Simulation summary

compound; space group; functional; remark; formation energy per atom [eV/atom]; experimental value
ScYAlN3; No. 156; LDA; -; -1.84; -
MgAgAs-type LuAuSn; -; r²SCAN; doubtful: it includes the strain energy of another functional's geometry; -0.90; -
ScInN2; R3m; r²SCAN; doubtful: it includes the strain energy of another functional's geometry; -0.99; -
Sc6InSnC2; No. 225; LDA; -; -0.84; -
scheelite-type PbWO4; I41/a; LDA; -; -2.19; formation enthalpy -1121 kJ/mol (298 K, Kubaschewski's thermochemical tables)
V2TaNbC4; No. 123; r²SCAN; -; -0.59; -
HfNbC2; No. 123; PET-OMAD-S (machine-learned potential); -; -0.85; -
In2GaAsSb2; No. 119; PBEsol; -; -0.11; -
CaAuAs; No. 216; PBEsol; -; -0.72; -
TiNbCN; No. 123; PBE; -; -1.13; -
Y2MgB6; R-3m; PBEsol; -; -0.43; -
gamma-TiAl; -; r²SCAN; -; -0.45; formation enthalpy -72.7 kJ/mol
Ta3NbC4; No. 139; PET-OMAD-S (machine-learned potential); -; -0.68; -
fluorite-type PtSn2; Fm-3m; PBE; -; -0.36; -
TaWRuC; No. 187; r²SCAN; -; -0.22; -
MgGeN2; No. 156; PET-OMAD-S (machine-learned potential); -; -0.49; -